Computed values

| Crystal | Symmetry | Case | Method | Remark | Result | expt. |
|---|---|---|---|---|---|---|
| HfZrSi2Se8 | Pmm2 | at 7.5 GPa | DFT-PBEsol | - | density of states within about 0.4 eV of the Fermi energy 0.279 states/eV per atom | - |
| TlInSe2 (thallium indium diselenide) | I4/mcm, No. 140 | - | DFT-PBE | - | second-order elastic constant C33 68.65 GPa; second-order elastic constant C44 8.20 GPa; VRH Poisson's ratio 0.296; longitudinal acoustic velocity (polycrystalline average) 2.373 km s⁻¹; transverse sound velocity vt of the polycrystalline aggregate 1.277 km s⁻¹; elastic-constant Debye temperature TD 136.5 K | C33 = 83.54 GPa (single crystal, ultrasonic pulse-echo overlap), C44 = 11.88 GPa (single crystal, ultrasonic pulse-echo overlap) |
| rock salt gadolinium nitride | - | - | DFT-PBE | - | magnetic moment per atom 3.5 μ_B/atom | saturation moment per atom = 3.3 μB (0 K) |
| TaWMoP3 | Amm2 | -1.2% uniaxial strain along [100] | PET-MAD-S 1.6 (machine-learned potential) | - | volume 15 Å³/atom | - |
| Zn2SeTe | P3m1 | -1.5% biaxial strain in the (11-20) plane, other dimensions held | DFT-PBEsol | without LO-TO splitting | top zone-centre optical mode 227 1/cm | - |
| Mg14CdSb | P-6m2, No. 187 | - | DFT-PBE | - | calculated band gap Eg 0.0 eV | - |
| KH2PO3S | Cm | +1% biaxial strain in the (010) plane | DFT-PBEsol | - | calculated band gap Eg 4.6 eV | - |
| GeSc2Se2Te2 | P1, No. 1 | - | optB88-vdW | doubtful: it includes the strain energy of another functional's geometry | E_f -1.0 eV atom⁻¹ | - |
| NiO | Fm-3m | - | rigid-ion Morse (force field) | not the ground state | volume 9 Å³/atom | volume = 9.12 Å³/atom (diffraction) |
| ordered Zr0.25Hf0.75Si2 | C222, No. 21 | - | rSCAN | - | density of states within about 0.4 eV of the Fermi energy 0.293 states/eV per atom | - |
| alpha2-trititanium aluminide | - | -2.25% (0001) biaxial strain | EAM (force field) | - | volume 17 Å³/atom | unstrained Ti3Al (P63/mmc): volume = 16.72 Å³/atom (300 K, diffraction) |
| ordered CdS0.5Se0.5 | P3m1, No. 156 | +2.25% (0001) biaxial strain | DFT-PBEsol | - | a-axis lattice constant 4.310 angstrom; c-axis length 6.743 angstrom; calculated density 5.141 g/cm³; average nearest-neighbor distance ⟨dNN⟩ 2.573 angstrom; shortest bond length from Cd to its first coordination sphere 2.539 angstrom; longest Cd bond length in the first coordination shell 2.654 angstrom | - |